DFT (PBEsol) run on Cu2HPSe4 (P1, no. 1) finished: E_form = -0.1 eV atom⁻¹
PBEsol+DMFT run on vanadium hafnium tantalum sulfide (VHfTaS6) (R3, no. 146) finished: calculated electronic band gap = 0.0 eV
DFT (PBEsol) run on tin zinc selenide (SnZn3Se4) (I4/mmm, no. 139) finished: electronic density of states near the Fermi level (within about 0.2 eV) = 0.227 states/eV per atom
HISS run on intermetallic NiPt (P2/m, no. 10), +2% uniaxial strain parallel to [001] finished: electronic density of states near the Fermi level (within about 0.4 eV) = 0.308 states/eV per atom, degree of spin polarisation around E_F = -21.26 %, maximum spin magnetic moment on a single atom = 1.339 μB; vs expt.: unstrained Ni0.5Pt0.5 (alloy, Fm-3m): ordered moment = 0.28 μB (for Ni, magnetic diffuse neutron scattering)
HSE06 hybrid DFT run on InAl5P2As4 (P3m1, no. 156), external pressure of 0.5 GPa finished: lattice parameter a = 4.002 Å, lattice parameter c = 19.66 Å, crystallographic density D_x = 3.722 g/cm^3, nearest-neighbor distance averaged over all atoms = 2.426 Å, shortest As–X distance (X in the first shell) = 2.433 Å, maximum first-shell As–neighbour separation r_max = 2.619 Å
HSE06 hybrid DFT run on K6H4ClF (C2/m, no. 12) (remark: doubtful) finished: reciprocal of the direction-averaged inverse hole effective mass = 3.274 m₀
r2SCAN meta-GGA run on β-TaNO, external pressure of 10 GPa finished: calculated direct gap E_g,dir = 2.533 eV; vs expt.: TaNO (P21/c) at ambient pressure: smallest direct gap = 2.67 eV (powder, optical)
HSE06 hybrid DFT run on Al2GeSe (I-42d, no. 122), external pressure of 4 GPa finished: calculated direct gap E_g,dir = 1.944 eV
TPSS run on intermetallic WNb2Pt (Amm2, no. 38) finished: electronic density of states near the Fermi level (within about 0.2 eV) = 1.007 states/eV per atom
vdW-DF-C09 run on Sr2CPNIBr (Pm, no. 6), with the lattice vectors of Ba2CPNIBr (remark: doubtful) finished: reciprocal of the direction-averaged inverse hole effective mass = 2.012 m₀
DFT (PBEsol) run on cesium lithium rhodium fluoride (Cs2LiRhF6) (Fm-3m, no. 225) finished: E_form = -2.4 eV atom⁻¹
HSE06 hybrid DFT run on CrOCl, sheet, uniaxial strain of -1% in the sheet plane, transverse to the shortest primitive vector finished: calculated electronic band gap = 3.4 eV
evGW@r2SCAN run on AuCl3 (P21/c), +1% biaxial strain in the (001) plane finished: calculated direct gap E_g,dir = 4.598 eV
PET-OMat-S (machine-learned potential) run on Pb4HgS3Se2 (I4mm) finished: E_form = -0.4 eV atom⁻¹
DFT (PBEsol) run on indium gallium aluminum arsenide (InGa2Al3As6) (P3m1, no. 156), +1.6% uniaxial strain parallel to [11-20] finished: volume = 24 A^3/atom
TASK run on Cd5Be3S7Te (Cm), -3% uniaxial strain along [010] finished: calculated direct gap E_g,dir = 2.528 eV
r2SCAN meta-GGA run on anti-CdI2-type Ta2C finished: single-crystal elastic constant C13 = 147.9 GPa, single-crystal elastic constant C33 = 531.3 GPa, single-crystal elastic constant C44 = 138.5 GPa, ν (Hill average) = 0.267, polycrystalline longitudinal sound velocity = 5.622 km/s, polycrystalline transverse sound velocity = 3.168 km/s
HISS+SOC run on magnesium hafnium nitride (MgHf3N4) (Pm-3m, no. 221) finished: electronic density of states near the Fermi level (within about 0.2 eV) = 0.121 states/eV per atom, G_VRH = 196.6 GPa, Hill-averaged Young's modulus = 476.2 GPa, single-crystal elastic constant C11 = 545.4 GPa, single-crystal elastic constant C12 = 139.3 GPa, single-crystal elastic constant C44 = 192.4 GPa
DFT-LDA run on NbMo3CN3 (P3m1, no. 156) finished: calculated electronic band gap = 0.0 eV
SevenNet-l3i5 (machine-learned potential) run on intermetallic HfVRuNi (P4mm, no. 99) finished: G_VRH = 35.24 GPa, Hill-averaged Young's modulus = 99.54 GPa, single-crystal elastic constant C11 = 234.1 GPa, single-crystal elastic constant C12 = 157.6 GPa, single-crystal elastic constant C13 = 161.6 GPa, single-crystal elastic constant C33 = 280.3 GPa
HSE06+BSE run on Mg4PbSiO8 (P3m1, no. 156) finished: binding energy E_b of the lowest-energy direct exciton = 1.046 eV, excitation energy of the lowest-lying bright excitonic state = 2.897 eV, E_onset (α = 10 μm⁻¹) = 2.789 eV, reflectance R at λ = 589 nm = 10.57 %, refractive index at a wavelength of 589 nm = 1.964
DFT (PBEsol) run on intermetallic Ti6CoPd (I4/mmm, no. 139) (remark: without LO-TO splitting) finished: highest Γ-point phonon frequency = 283 cm-1
r2SCAN meta-GGA run on vanadium cobalt silicide (V5CoSi2) (P-4m2, no. 115), +1.2% uniaxial strain parallel to [110] finished: electronic density of states near the Fermi level (within about 0.2 eV) = 0.727 states/eV per atom, energy relative to the unstrained structure = 1.713 meV/atom, σ (uniaxial, tension positive) = 3.802 GPa
DFT (PBEsol) run on Fr2AsOF5 (I4mm, no. 107) (remark: doubtful: the cell isn't fully relaxed) finished: E_form = -2.4 eV atom⁻¹
r2SCAN meta-GGA run on CaAgF4 (I4/mcm) finished: lattice parameter a = 5.509 Å, lattice parameter c = 10.87 Å, crystallographic density D_x = 4.508 g/cm^3, nearest-neighbor distance averaged over all atoms = 2.145 Å; vs expt.: a = 5.49 Å (powder, Guinier X-ray photographs)
rev-vdW-DF2 run on niobium sulfide (NbS2) (P63/mmc, no. 194), -1% uniaxial strain parallel to [11-20] finished: electronic density of states near the Fermi level (within about 0.4 eV) = 0.585 states/eV per atom
DFT (PBEsol) run on intermetallic Al3CdBi (P21/m, no. 11) (remark: without LO-TO splitting) finished: highest Γ-point phonon frequency = 255 cm-1
DFT (PBEsol) run on Ga2AlBN4 (Pm, no. 6) finished: conduction-band effective mass = 0.31 m₀
HISS+SOC run on magnesium palladium oxide (MgPd4O8) (R-3m, no. 166) (remark: doubtful) finished: calculated direct gap E_g,dir = 2.123 eV
TASK run on ordered Ba0.75Ca0.25Te (P4/mmm, no. 123) finished: conduction-band effective mass = 0.39 m₀
r2SCAN meta-GGA run on intermetallic NbW2Mo4 (C2/m, no. 12), +0.8% uniaxial strain parallel to [001] finished: maximum first-shell Mo–neighbour separation r_max = 2.796 Å, strain averaged over the two transverse directions = -0.251 %
LDA (VWN) run on Cu (Fm-3m, no. 225) finished: electronic density of states near the Fermi level (within about 0.2 eV) = 0.296 states/eV per atom, mean Fermi speed = 10.96 10⁵ m/s